GaKSe₄Sn [I222] was studied in optB88-vdW, where its mean atomic volume equals 31.1 Å3/atom. La₅Si₃ [I4/mcm] was studied in r2SCAN+D3, where its local spin moment on La equals 0.34 μB. In experiments on InSb (F-43m), the shear modulus is 22.1 GPa (isotropic average of measured elastic constants), the Young's modulus is 61.9 GPa (zincblende, isotropic polycrystal average), the Poisson's ratio is 0.298 (isotropic average of measured elastic constants), the C11 is 66.7 GPa (300 K) and the C12 is 36.5 GPa (300 K). InSb was studied in r2SCAN0, where its aggregate shear modulus equals 26.0 GPa, its polycrystalline elastic modulus E equals 66.4 GPa, its isotropic Poisson ratio ν equals 0.277, its elastic stiffness coefficient c11 equals 73.2 GPa, its elastic stiffness coefficient c12 equals 37.7 GPa and its elastic stiffness coefficient c13 equals 37.7 GPa. Within HSE06, L12 Al₃U is found to have a local spin moment on U of 2.42 μB. Experiment gives Cr2S4Zn (Fd-3m) a = 9.986 Å (spinel). spinel Cr₂S₄Zn [Fd3̄m] was studied in r2SCANh, where its a equals 10.004 Å. Experiment gives Br5RbSn2 (I4/mcm) an optical gap of 3.2 eV (powder, optical spectroscopy). Within an optimally tuned hybrid with spin-orbit coupling, Br₅RbSn₂ [I4/mcm] (structure relaxed with r2SCAN+rVV10) is found to have a computed bandgap of 3.77 eV. As measured, Nd3Te4 (I-43d) has a = 9.43 Å (Th3P4 type). Nd3Te4 [I-43d] was studied in r2SCAN+D3, where its a equals 9.493 Å. Experimentally, AgGaO2 (R-3m) has a bulk modulus of 172 GPa (delafossite, powder, high-pressure X-ray diffraction). alpha-AgGaO2 [R-3m] was studied in optB88-vdW, where its bulk modulus equals 143 GPa. cubic perovskite BaO₃Zr (geometry optimized with r2SCAN) was studied in r2SCAN with independent particles and HSE06's gap, at 589 nm, where its index of refraction equals 2.08 and its optical birefringence equals 0.000. Within vdW-DF3-opt2, filled skutterudite Fe₄LaSb₁₂ is found to have an elastic stiffness coefficient c33 of 199 GPa, an elastic stiffness coefficient c44 of 47.2 GPa and an elastic stiffness coefficient c66 of 47.2 GPa. As measured, AgGaS2 (I-42d) has a = 5.755 Å. Within vdW-DF3-opt2, chalcopyrite AgGaS₂ is found to have an a of 5.741 Å and a unit-cell parameter c of 10.463 Å. Measurements on Br3Cr (R-3) find a formation enthalpy of -433 kJ/mol (298 K). Within MS2, rhombohedral Br₃Cr is found to have a ΔEf of -1.00 eV per atom. Within HSE06, corrected for spin-orbit coupling, Ni2In-type GaMnPt is found to have a ΔEf of -0.73 eV per atom. Within r2SCAN, at 300 K with vibrations, LiLuF4 [I41/a] is found to have a mean atomic volume of 11.6 Å3/atom. Experimentally, AlC2Ti3 (P63/mmc) has a = 3.079, c = 18.589 Å (polycrystal, Rietveld refinement). Within vdW-DF2, AlC₂Ti₃ MAX phase is found to have an a of 3.131 Å and a unit-cell parameter c of 18.831 Å. Ba3P3O10Cl [Pca21] was studied in rev-vdW-DF2, where its computed bandgap equals 5.23 eV. Within vdW-DF2, HgO₄S [Pmn2₁] is found to have a computed minimum direct band gap of 1.32 eV. Measurements on Sb (R-3m) find a bulk modulus of 38.3 GPa (298 K, isothermal). Within MS2, gray antimony (Sb) is found to have a bulk modulus of 48 GPa. skutterudite As₃Rh was studied in r²SCAN, where its cohesive energy E_coh equals 3.99 eV per atom. When KO3Ta (Pm-3m) is measured, the Debye temperature is 594 K (cubic perovskite, from elastic constants). cubic KO₃Ta was studied in RPBE, where its longitudinal elastic wave velocity equals 7.06 km s⁻¹, its transverse elastic wave velocity equals 4.20 km s⁻¹ and its Debye characteristic temperature equals 581 K. Within r2SCAN+U with independent particles and HSE06's gap, where absorption reaches 1 per μm, orthorhombic CoHoO₃ (geometry optimized at the r²SCAN+U level) (remark: 4f levels left out) is found to have a computed optical (excitonic) gap of 3.30 eV. Experimentally, Br3La (P63/m) has a = 7.97, c = 4.51 Å (Y(OH)3 type). Within B3LYP, hexagonal Br₃La is found to have an a of 8.312 Å and a unit-cell parameter c of 4.528 Å. Within B3LYP, CaI₂ [P3̄m1] (remark: it relaxed far from the starting structure) is found to have a mean atomic volume of 67.9 Å3/atom. Experimentally, LuH2 (Fm-3m) has a formation enthalpy of -208 kJ/mol. Within HSEsol, fluorite-type LuH2 [Fm-3m] is found to have a ΔEf of -0.80 eV per atom.